Ga2Al2In2Te5Se (Cm, no. 8); r2SCAN+D3(BJ); V/N: 32 Å3/atom
Al4CoMgO8 (F-43m, no. 216); hybrid DFT (HSE06); mh* (harmonic average over directions): 3.239 m_0; Hill-averaged shear modulus GH: 104.5 GPa; aggregate Young's modulus Y (VRH): 268.4 GPa; c11: 290.5 GPa; c12: 165.7 GPa; c44: 147.7 GPa
ordered Si0.5Ge0.1Sn0.4 (R3m, no. 160); PET-MAD-S 1.6 (machine-learned potential) (remark: without LO-TO splitting); highest optical phonon frequency at Γ: 453 cm-1
HgZn2Co3Zr3 (Amm2, no. 38), under biaxial strain of -4.5% in the (001) plane, other dimensions fixed; DFT (r2SCAN); net magnetic moment μ: 0.2 μB per atom
C5H5NS3 (P-1, no. 2); DFT-LDA (remark: doubtful: it includes the strain energy of another functional's geometry); formation energy: 0.0 eV atom⁻¹
MgHf4N2Se (P-6m2, no. 187); SevenNet-0 (machine-learned potential); lowest ω_opt(Γ) (< 0 if imaginary): 34.73 cm-1
TaRuFeIn (F-43m), on the lattice of TaRuFeAl; MACE-MPA-0 (machine-learned potential); compression modulus: 357 GPa
Sn6H16O4P2 (P-1, no. 2), (100) biaxial strain, ε = +0.75%; rVV10 (remark: doubtful: it relaxed to a cell whose proportions differ from the given one's by over 8%); V/N: 15 Å3/atom
C11b Cr2Al (I4/mmm), at 2 GPa; optB88-vdW; density of states N(E) averaged over approximately EF ± 0.2 eV: 0.849 states/eV per atom; mean Fermi speed: 2.770 10⁵ m/s
Pd6RhCr (P4/mmm, no. 123); DFT (PBEsol) (remark: doubtful); formation energy: 0.0 eV atom⁻¹
Re2Y2CSi2 (C2/m, no. 12), 6 GPa; vdW-DF3-opt2; density of states N(E) averaged over approximately EF ± 0.2 eV: 0.535 states/eV per atom
Ag4SiGeS6 (P1, no. 1), [100] axis strained uniaxially by +1%; MACE-MPA-0 (machine-learned potential); total energy per atom referenced to zero strain: 0.275 meV/atom; uniaxial normal stress (compression negative): 0.394 GPa
Pt2SnV2S10 (Cm, no. 8); rVV10; ⟨d⟩ from the S site to its 3 NNs: 2.457 Å
NbTaI6Br2 (C2, no. 5), [010] axis strained uniaxially by +1.5%; DFT-LDA (remark: doubtful); mh* (harmonic average over directions): 0.863 m_0
HfCdCu2Se4 (I-42m, no. 121), [001] axis strained uniaxially by -1%; hybrid DFT (HSE06); calculated Eg: 2.0 eV
orthorhombic Ta3N5, [001] axis strained uniaxially by +3%; DFT (r2SCAN); cell length a: 3.838 Å; b lattice parameter: 10.24 Å; unit-cell edge length c: 10.62 Å; mass density: 9.755 g cm⁻³; average distance from each atom to its closest neighbor: 1.995 Å; shortest N–X distance (X in the first shell): 1.952 Å; vs experiment: Ta3N5 (Cmcm): a = 3.893, b = 10.264, c = 10.264 Å (diffraction, on the paper's own axes); unstrained Ta3N5 (Cmcm): density 9.85 g/cm³
Zn2Mg2SiGeO8 (Cm, no. 8), 12 GPa; DFT (PBEsol); V/N: 10 Å3/atom
Pd3Tl2Se4 (Fmmm, no. 69); DFT (PBEsol); formation energy: -0.3 eV atom⁻¹
CoAsO4 (P2/m, no. 10); evGW0@PBEsol; calculated smallest valence-to-conduction band gap at the same k-point: 3.021 eV
HfCuSn (P63/mmc); OFR2 (remark: doubtful: it includes the strain energy of another functional's geometry); formation energy: -0.3 eV atom⁻¹
SbTeBr (P3m1, no. 156); PBEsol+D3; calculated smallest valence-to-conduction band gap at the same k-point: 0.784 eV
La2NOCl (P3m1, no. 156); SG4 (remark: doubtful); mh* (harmonic average over directions): 3.418 m_0
Ba3NiN2O (P4/mmm); SOGGA; V/N: 20 Å3/atom
NiRu3 (Pmm2, no. 25); DFT (r2SCAN); V/N: 13 Å3/atom
Ti2TaSe6 (C2/m, no. 12), constrained to the TaSn2Se6 lattice; HSE06+D3(BJ); calculated Eg: 0.0 eV
CrMn2Se4 (P-42m, no. 111); DFT-LDA (remark: doubtful: the run may have ended in a false, metastable or unconverged electronic or spin state); density of states N(E) averaged over approximately EF ± 0.2 eV: 1.503 states/eV per atom; spin polarization near the Fermi level: -26.14 %; maximum atom-resolved spin moment: 3.101 Bohr magnetons
ordered Sc2Se1.5Te1.5 (R-3m, no. 166), under biaxial strain of +1.5% in the (0001) plane, other dimensions fixed; r2SCAN+D3(BJ); calculated Eg: 0.8 eV
ilmenite TiNiO3, [0001] axis strained uniaxially by -1%; DFT (PBEsol); net magnetic moment μ: 0.4 μB per atom; vs experiment: unstrained TiNiO3 (R-3): saturation moment per atom 0.446 μB (in a saturating field, 1.5 K, pulsed-field magnetisation)
Cu2C2N2SeO (P3m1, no. 156); DFT (PBEsol); calculated Eg: 0.0 eV
ordered Zr0.5Ti0.5C (P-3m1, no. 164); hybrid DFT (HSE06); compression modulus: 251 GPa
Sc3Ba7N2 (I4/mmm, no. 139); PET-MAD-S 1.6 (machine-learned potential); V/N: 41 Å3/atom
ZrTi2S (Cmcm); DFT (r2SCAN); density of states N(E) averaged over approximately EF ± 0.2 eV: 0.648 states/eV per atom; Hill-averaged shear modulus GH: 85.77 GPa; aggregate Young's modulus Y (VRH): 214.9 GPa; Hill-averaged Poisson ratio: 0.253; speed of sound (longitudinal, polycrystalline): 6.832 km s⁻¹; aggregate shear-wave velocity VS: 3.929 km s⁻¹